DFT results

trigonal WHf2S5Te (P3m1)
functional: rVV10
volume per atom: 22.0 Å^3/atom

trigonal VReS3Te (P3m1)
functional: r²SCAN+D3(BJ)-ATM
volume per atom: 18.5 Å^3/atom

tetragonal SrCa2Zn intermetallic (P4/mmm)
functional: OFR2
volume per atom: 34.7 Å^3/atom

cubic MnRuAuAl intermetallic (F-43m)
functional: PET-OMat-S (machine-learned potential)
volume per atom: 14.8 Å^3/atom

BaCa3Si8 (R32)
functional: HISS
volume per atom: 22.3 Å^3/atom

full-Heusler MnCo2Si
functional: BLYP
volume per atom: 11.6 Å^3/atom
experiment: volume = 11.09 Å³/atom (diffraction)

CsCl-type cesium iodide, at 2 GPa
functional: PET-OMAD-S (machine-learned potential)
volume per atom: 40.4 Å^3/atom
experiment: CsI (Pm-3m) at ambient pressure: volume = 47.62 Å³/atom (diffraction)

monoclinic Cd3In2GaP3Se3 (Cm)
functional: PET-OMat-S (machine-learned potential)
volume per atom: 26.9 Å^3/atom

orthorhombic V2MoO8 (vanadium molybdenum oxide) (Cmm2), -2% biaxial strain in the (001) plane
functional: DFT (LDA)
remark: doubtful: it relaxed to a cell whose proportions differ from the given one's by over 8%
volume per atom: 12.1 Å^3/atom
experiment: unstrained V2MoO8 (Cmm2): volume = 13.18 Å³/atom (diffraction)

monoclinic rhodium aluminide (P2/m)
functional: hybrid DFT (HSE06)
volume per atom: 13.7 Å^3/atom

orthorhombic ScGeNO2 (Imma)
functional: BEEF-vdW
volume per atom: 10.4 Å^3/atom

PtZnSi4N4 (P42/mcm)
functional: DFT (PBEsol)
volume per atom: 29.1 Å^3/atom

triclinic Sr2MgAlIn2 intermetallic (P1)
functional: DFT (LDA)
volume per atom: 27.0 Å^3/atom

monoclinic Sr2MgAl2In intermetallic (Cm)
functional: DFT (PBEsol)
volume per atom: 27.1 Å^3/atom

orthorhombic W2TaAl3 intermetallic (Cmmm)
functional: optB88-vdW
volume per atom: 15.9 Å^3/atom

Cr3Si-type Ta3Pt
functional: r²SCAN+rVV10
volume per atom: 17.1 Å^3/atom

Nb3RuMo4 (P4/mmm)
functional: hybrid DFT (HSE06)
volume per atom: 16.0 Å^3/atom

NaLiMgS2 (P3m1)
functional: DFT (r2SCAN)
volume per atom: 19.3 Å^3/atom

cubic Mg2NiPd intermetallic (Fm-3m)
functional: SCAN+rVV10
volume per atom: 14.3 Å^3/atom

trigonal HgCd3S2Te2 (P3m1)
functional: r²SCAN+SOC
volume per atom: 30.1 Å^3/atom

orthorhombic gallium(III) sulfide (Imm2), -0.5% biaxial strain in the (001) plane
functional: DFT (LDA)
volume per atom: 20.5 Å^3/atom
experiment: unstrained Ga2S3 (Cc): volume = 21.34 Å³/atom (294 K, diffraction)

tetragonal SrPt2ZnGa intermetallic (I-4m2)
functional: DFT (LDA)
volume per atom: 18.9 Å^3/atom

cubic Ni7Cu intermetallic (Fm-3m)
functional: DFT (PBEsol)
volume per atom: 10.5 Å^3/atom

TiGaB (P-6m2), +1% biaxial strain in the (0001) plane
functional: DFT (LDA)
volume per atom: 11.8 Å^3/atom